r²SCAN+U run on PbMn(SeO4)2 [R32] finished: Bader volume averaged over Pb sites = 21.3 Å³, Bader volume averaged over Mn sites = 10.9 Å³, Bader volume averaged over Se sites = 8.1 Å³, Bader volume averaged over O sites = 14.3 Å³
r2SCAN meta-GGA run on Zn2Ag4Zr3 [Cccm] finished: interband imaginary permittivity ε″ at 3 eV = 9.3, interband imaginary permittivity ε″ at 5 eV = 8.2
r2SCAN meta-GGA run on Ag2ScLa2 [P4/mbm] finished: CIELAB lightness = 76, CIE a* = 3, b* coordinate in CIELAB colour space = 5, chroma in the CIE L*a*b* colour space = 6
r²SCAN+U run on TcCuCa2O6 [P2_1/c] finished: magnitude of the Cu quadrupole coupling constant = 76.2 MHz, highest-frequency Cu NQR line = 43.2 MHz, main component Vzz of the EFG tensor at Tc = 2.64 ×10²¹ V/m², Tc quadrupolar asymmetry parameter ηQ = 0.99, magnitude of the Tc quadrupole coupling constant = 8.24 MHz, highest-frequency Tc NQR line = 1.26 MHz
HSE06 hybrid DFT run on Pu2F5 [Ibam] finished: calculated electronic band gap = 0.00 eV
HSE06 hybrid DFT run on Rb4Zn2SnGe [Amm2] finished: calculated Eg^dir = 0.86 eV, calculated band gap with SOC = 0.76 eV, calculated direct gap Eg,dir with spin-orbit coupling included = 0.86 eV
r2SCAN meta-GGA run on ZnBaAsF [P4/nmm] finished: B/G = 1.78, longitudinal acoustic velocity = 4.11 km s⁻¹, vt = 2.33 km s⁻¹, mean acoustic wave velocity = 2.59 km s⁻¹, characteristic Debye temperature Θ = 277 K, minimum phonon thermal conductivity = 0.63 W m-1 K-1; vs experiment: Debye temperature 292 K (polycrystal, calorimetric, T^3 term of the low-temperature specific heat)
r²SCAN+U run on Os2FeK3O9 [P-3m1] finished: maximum local spin magnetic moment μ_spin within a sphere = 3.94 μB
r2SCAN meta-GGA run on platinum diantimonide (PtSb2) [Pnnm] finished: formation energy from the elements = -0.52 eV atom⁻¹; vs experiment: PtSb2 (Pa-3): formation enthalpy -0.5514 eV/atom (powder, high-temperature direct synthesis calorimetry)
r2SCAN meta-GGA run on Cu3TiP4O16 [Pm] finished: elastic constant C46 = 9.2 GPa
r2SCAN meta-GGA run on PdPt2P [Cmcm] finished: DOS at the Fermi level (SOC included) = 0.32 per eV per atom
r2SCAN meta-GGA run on NpFeRbN3 [P-1] finished: ⟨q_Bader⟩(Rb) = 0.82 e, ⟨q_Bader⟩(Fe) = 1.21 e, ⟨q_Bader⟩(Np) = 2.22 e, ⟨q_Bader⟩(N) = -1.42 e